formula, space group, system, method, remark, result, measured
W4C3, R-3m, on the lattice of V4C3, PBEsol, -, bulk modulus K 683 GPa, -
hexagonal WTa3Te8, P-6m2, under an applied pressure of 4 GPa, MS0, -, calculated electronic band gap 0.00 eV, -
hexagonal-diamond germanium, P6_3/mmc, -, CHGNet 0.3.0 (machine-learned potential), -, elastic tensor component C44 4.29 GPa; ν (Hill average) 0.466; estimated Vickers hardness (empirical correlation) 0.555 GPa; aggregate compressional wave velocity VP 3.359 km/s; vt (polycrystal) 0.853 km/s; θD from the mean sound velocity 100.7 K, "Ge (Fd-3m): Poisson's ratio 0.279, microindentation hardness 7.644 GPa, longitudinal speed of sound 5400 m/s; Ge (cubic, Fd-3m): transverse speed of sound 3.207 km/s (0 K); Ge (phase not stated): Debye temperature 378 K (elastic-limit (low-temperature) value, semiconducting phase)"
trigonal tungsten(VI) chloride, P-31m, cell parameters taken from TcCl6, r²SCAN, -, calculated minimum vertical band gap 1.528 eV, -
tetragonal indium mononitride, P4_2/mnm, (001) plane strained biaxially by -1%, PET-OMat-S (machine-learned potential), -, average volume per atom 16.6 Å³ per atom, unstrained InN (P63mc): volume 15.39 Å³/atom (diffraction)
tetragonal FeNiGa2, P4/mmm, -, LDA, doubtful: it includes the strain energy of another functional's geometry, ΔHf -0.37 eV per atom, -
hexagonal Sc3SnP2, P6_3/mmc, -, PBEsol, -, electronic DOS in a window of about ±0.4 eV centered on the Fermi energy 0.268 states/eV per atom; modulus of rigidity (Hill average) 55.66 GPa; Young's modulus (Voigt–Reuss–Hill average) 137.6 GPa; elastic tensor component C11 148.0 GPa; elastic tensor component C12 51.06 GPa; elastic tensor component C13 57.13 GPa, -
W3S2Se2Te2, P3m1, -, vdW-DF-cx, -, average volume per atom 21.6 Å³ per atom, -
tetragonal Cs2CrClBr5, I4mm, (001) plane strained biaxially by +2.4%, AM05, -, magnetization M 0.25 Bohr magnetons per atom, -
orthorhombic Na4Ga3Ge, Pmm2, -, PBEsol, -, average volume per atom 25.8 Å³ per atom, -
cubic VMnFeIn, F-43m, cell parameters taken from VMnFeAl, r²SCAN, doubtful, magnetization M 1.03 Bohr magnetons per atom, -
cubic MgSn3N4, Pm-3m, -, BLYP, -, ν (Hill average) 0.241; aggregate compressional wave velocity VP 6.001 km/s; vt (polycrystal) 3.507 km/s; θD from the mean sound velocity 483.9 K, -